Calculated properties

LaY3Sn4 (Cm, monoclinic) was studied in r2SCAN, where its bulk modulus B0 equals 66 GPa.
Within PBEsol+SOC, Pb on the Sb site in EuCuSb (P63/mmc, hexagonal) (1 in every 8 substituted) (remark: doubtful) is found to have a N(E) within ~0.4 eV of EF of 2.014 states/eV per atom.
Within HSE06, ZnSnSbBi(11-20) (R3m, rhombohedral) (slab thickness = 6.8 Å) (remark: doubtful: this k-mesh is coarse for a metal) is found to have a work function Φ of 4.9 eV.
Within HSE06, Ag substituting for Au in Au3In4 (I-43d) (1 in 12) (remark: doubtful: it includes the strain energy of another functional's geometry) is found to have a substitutional energy of 0.5 eV.
Within PET-OMat-S (machine-learned potential), MnAuAg (I4mm, tetragonal) is found to have a volume of 17 Å³/atom.
Within BEEF-vdW, Au2AgZn(110) (P4/mmm, tetragonal) (slab thickness = 6.3 Å) (remark: doubtful) is found to have a work function Φ of 4.7 eV.
Within HSE06, Se on the Cl site in Rb2LiLuCl6 (Fm-3m, cubic) (with 16.7% selenium) is found to have a total magnetic moment per cell of 1 μ_B and a maximum local spin moment of 0.521 μ_B.
Within r2SCAN, vanadium on the Ti site (site 1 of 3) in ordered Hf0.5Ti1.5CN (P4mm, tetragonal) (1 in every 12 substituted) (remark: doubtful) is found to have a total magnetic moment per cell of 1.397 μ_B and a maximum local spin moment of 1.575 μ_B.
columbite titanium dioxide was studied in HSE06, where its calculated band gap Eg equals 4.1 eV. Measurements on TiO2 (Pbcn) find an optical gap of 3.18 eV (nanostructure, roughly, taken as an indirect gap, at an unstated temperature, by EELS and diffuse reflectance, on a nanocrystalline powder).
Within HSE06+D3(BJ), a two-dimensional crystal of Te2Se (R3m, rhombohedral) (layer count 1) is found to have a calculated band gap Eg of 1.1 eV.
Zr2VCoCu2 (C2/m, monoclinic) was studied in PET-OMat-S (machine-learned potential), where its volume equals 15 Å³/atom.
A (100) film of Zr2PdH2 (about 8 Å thick) was studied in r2SCAN, where its work function Φ equals 3.8 eV.
A (10-10) slab of Ti2NiAl3 (slab thickness of about 9 Å, indexed in the ordered cell, Al atoms nearest the surface replaced with Si) was studied in r2SCAN, where its N(E) within ~0.2 eV of EF equals 0.568 states/eV per atom, its spin polarization near the Fermi level equals -24.87 % and its maximum local spin moment equals 0.983 μ_B.
Within HSE06, Eu2Ca4Sn3Pb5 (C2, monoclinic) (remark: doubtful: it includes the strain energy of another functional's geometry) is found to have an E_form of -0.5 eV atom⁻¹.
The (100) surface of In2PSb (C2) (17.5 Å film) was studied in LDA, where its calculated Eg^dir equals 0.442 eV.
Within r²SCAN+rVV10, Si on the Sn site in ordered Sn0.5Ge0.5SSe (P21/m, monoclinic) (1 in every 4 substituted) is found to have a calculated largest Eg near the Fermi energy of 0.344 eV and a calculated gap between the highest occupied and lowest unoccupied levels of 0.344 eV.
Within r2SCAN, N substituting for Se (4-fold site) in CsYZnSe3 (Cmcm) (1 in 18) (remark: doubtful: the moment doesn't fit the electron count, so bands are partly filled on this k-mesh) is found to have a total magnetic moment per cell of 0.528 μ_B and a maximum local spin moment of 0.093 μ_B.
Ag substituting for Ge in Heusler FeCo2Ge (Fm-3m) (1 in 8) was studied in r2SCAN, where its unit-cell parameter a equals 5.707 Å, its doped-site bond distance d_avg, averaged over the 8 nearest neighbours equals 2.561 Å and its volume change per atom equals 0.203 %.
Within PBEsol, In on the Pt site (next to 6 Te) in mitrofanovite Pt3Te4 (1 in every 12 substituted) is found to have a N(E) within ~0.4 eV of EF of 0.385 states/eV per atom.
Within PBEsol+DMFT, V2Pt9Zn (P4/mmm, tetragonal) is found to have a largest screened d-shell local moment in the paramagnetic phase of 0.948 μ_B and a maximum short-time (τ = 0) d-shell moment of 2.054 μ_B.
Within HSE06, Ba3Ca3As2P4 (P-62m) is found to have a unit-cell parameter a of 8.081 Å and a unit-cell edge length c of 6.263 Å.
NbVSb4 (Cm) was studied in HISS, where its N(E) within ~0.4 eV of EF equals 0.149 states/eV per atom.
Na5InO4(010) (Pmmn, orthorhombic) (slab thickness = 11.4 Å) was studied in PBEsol+D3(BJ), where its IP equals 3.3 eV.
Bi on the Te site (site 4 of 5) in ordered Cd0.2Hg0.6Zn0.2Te (R3m, rhombohedral) (1 in every 20 substituted) was studied in HSE06, where its calculated largest Eg near the Fermi energy equals 0.301 eV and its calculated gap between the highest occupied and lowest unoccupied levels equals 0.000 eV.